First-principles data

[TM] R-phase FeBiO₃: largest local magnetic moment (spin contribution) = 3.764 μ_B [lab value: ordered moment = 3.75 μB (R3c, for Fe)]
[GGA-PBEsol] tetragonal In₂RbClBr₂ (space group I4/mmm, #139): atomic volume = 34.6 Å³ per atom
[GGA-PBEsol] cubic Li₃Sb (space group Fm3̄m, #225), [110]–[001] shear strain: +2.4%: strain energy = 1.546 meV atom⁻¹, shear stress component = 1.209 GPa
[HSE] Cd5Se3Te2 (space group R3m), -1.5% uniaxial strain along [0001]: calculated lowest direct bandgap = 1.044 eV, strain energy = 1.270 meV atom⁻¹, longitudinal stress in uniaxial tension (+) or compression (−) = -0.855 GPa [lab value: CdSe0.6Te0.4 (hexagonal, P63mc): band gap = 1.55 eV (film, optical absorption)]
[rSCAN] rhombohedral ordered Sr₀.₅Ca₀.₅Br (space group R3̄m, #166) (remark: doubtful: it includes the strain energy of another functional's geometry): formation enthalpy = -1.66 eV per atom
[r²SCAN] InTe (space group Fm-3m), +1.2% biaxial strain in the (111) plane: lattice parameter a = 6.253 Å, mass density = 6.589 g/cm³, average nearest-neighbor distance = 3.126 Å, minimum first-shell distance around In = 3.126 Å, first-shell In bond distance (max.) = 3.126 Å, (111) out-of-plane strain = -1.264 % [lab value: InTe (NaCl type, Fm-3m): a = 6.16 Å (made at high pressure and temperature); unstrained InTe (tetragonal, I4/mcm): density = 6.29 g/cm³]
[optB86b-vdW] orthorhombic InLaOSe₂ (space group Aem2, #39) (remark: doubtful: it includes the strain energy of another functional's geometry): formation enthalpy = -1.90 eV per atom
[HSE] orthorhombic CuSrO₂ (space group Cmcm, #63), at 2.5 GPa: calculated energy band gap = 0.00 eV [lab value: CuSrO2 (Cmcm) at ambient pressure: band gap = 1.42 eV (single crystal, 300 K, polarized absorption)]
[rev-vdW-DF2] orthorhombic AlCuTi₂ (space group Amm2, #38), same cell size and shape as Sc₂CuAl: electronic density of states near the Fermi level (within about 0.2 eV) = 1.496 states/eV per atom, mean carrier speed at the Fermi energy = 1.828 10⁵ m/s
[GGA-PBEsol] trigonal MgPb₂S₃ (space group P3̄m1, #164) (remark: doubtful): mean electronic dielectric constant ε_∞ = 11.37, n_∞ (orientational average) = 3.372
[HSE] cubic ordered CdTe₀.₇₅S₀.₂₅ (space group P4̄3m, #215): calculated energy band gap = 1.43 eV
[GGA-PBEsol] Cd3Mg2SSe4 (space group R3m): atomic volume = 26.6 Å³ per atom
[r²SCAN] HfCuNi3Zn (space group R3m): formation enthalpy = -0.33 eV per atom
[r²SCAN] La2AlTe (space group Cmcm), on the lattice of La2InTe (remark: without LO-TO splitting): highest phonon wavenumber at q = 0 (without LO–TO splitting) = 246 cm-1
[r²SCAN] hexagonal CuBaP (space group P6₃/mmc, #194): lattice parameter a = 4.190 Å, unit-cell edge length c = 9.209 Å, mass density = 5.500 g/cm³, average nearest-neighbor distance = 2.726 Å [lab value: a = 4.239 Å (X-ray diffraction)]
[GGA-PBEsol] cubic HfMg₆O₈ (space group Fm3̄m, #225): Voigt–Reuss–Hill shear modulus = 93.56 GPa, aggregate Young's modulus Y (VRH) = 226.7 GPa, single-crystal elastic constant C11 = 221.7 GPa, single-crystal elastic constant C12 = 85.53 GPa, single-crystal elastic constant C44 = 115.8 GPa
[GGA-PBEsol] tetragonal Co₃MnRh₂Ti₆ (space group I4mm, #107): total magnetic moment per atom = 0.15 μB per atom
[r²SCAN] rhombohedral Mo₄Ti (space group R3̄m, #166): electronic density of states near the Fermi level (within about 0.2 eV) = 0.496 states/eV per atom
[GGA-PBEsol] tetragonal MgGeN₂ (space group I4̄2d, #122), -3.6% (110) biaxial strain: atomic volume = 11.3 Å³ per atom
[r²SCAN+rVV10] rhombohedral Al₃NiMo₂ (space group R3̄m, #166): formation enthalpy = -0.38 eV per atom
[r²SCAN] orthorhombic Al₂PAsO₈ (space group Cmmm, #65): m_e* = 0.39 mₑ
[LDA] trigonal In₄N₃P (space group P3m1, #156): electronic density of states near the Fermi level (within about 0.2 eV) = 0.106 states/eV per atom
[GGA-PBEsol] orthorhombic Ta₂O₅ (space group Pbam, #55): formation enthalpy = -2.79 eV per atom [lab value: Ta2O5 (phase not stated): formation enthalpy = -489 kcal/mol, or -3.029 eV/atom (298 K)]
[HSE] orthorhombic ScBa₂O₃ (space group Immm, #71), -0.75% strain applied along the [001] axis: min. optical phonon freq. at Γ (imag. as negative) = 82.10 cm-1